Computed values

## Fe2OS in R-3m
DFT (PBE) results
remark: not the ground state
magnetic moment: 1.62 Bohr magnetons per atom

## Ba2YNbO6 in Fm-3m, -0.75% uniaxial strain along [111]
PET-OMat-S+D3(BJ) (machine-learned potential) results
volume per atom: 15.3 Å³/atom
experiment: unstrained Ba2YNbO6 (Fm-3m): volume 14.99 Å³/atom (diffraction)

## LaCuNCl in R3m, at 3 GPa
DFT (PBE) results
remark: without LO-TO splitting
highest phonon wavenumber at q = 0 (without LO–TO splitting): 659 cm-1

## fluorite CdF2 in Fm-3m, -1.5% uniaxial strain along [110]
r2SCAN meta-GGA results
remark: doubtful
hole conductivity effective mass (directional harmonic mean): 2.710 m_0

## Na2TiMoO6 in R3
rev-vdW-DF2 results
remark: doubtful: it includes the strain energy of another functional's geometry
formation energy: -2.50 eV per atom

## WTe2, sheet
PBE0@PBE results
ionization potential: 5.17 eV

## 1T-TiSe2 in P-3m1
DFT-LDA results
electronic density of states near the Fermi level (within about 0.2 eV): 0.336 states/eV per atom
average Fermi velocity: 4.466 10⁵ m/s

## SnZnTe2, 2D slab, +1.5% in-plane biaxial strain
PET-MAD-S 1.6 (machine-learned potential) results
frequency of the lowest Γ-point optical mode (negative values denote imaginary frequencies): 26.17 cm-1

## Pt8In2Se in P4/mmm
DFT-LDA results
formation energy: -0.26 eV per atom

## NaLiTa2O6 in R3
MS2 results
theoretical energy band gap: 3.49 eV

## NbMo7 in C2/m
RPBE results
electronic density of states near the Fermi level (within about 0.2 eV): 0.579 states/eV per atom

## LaAu3SiAl in P2/m, under uniaxial strain of -4.5% in the [100] direction
DFT (PBE) results
theoretical energy band gap: 0.00 eV

## yttrium oxide in R-3c
DFT (PBE) results
electron effective mass m*: 0.50 m_0

## Li2BiAsF12 in P-1, +1.6% biaxial strain in the (001) plane
DFT (PBE) results
longest As–X distance (X = first-shell neighbor): 1.770 Å
out-of-plane strain normal to (001): -0.622 %

## YSc2InN4 in I4/mmm
DFT (PBEsol) results
frequency of the lowest Γ-point optical mode (negative values denote imaginary frequencies): 116.4 cm-1

## ScGaAl2P4 in P4/mmm
MACE-MPA-0 (machine-learned potential) results
volume per atom: 17.1 Å³/atom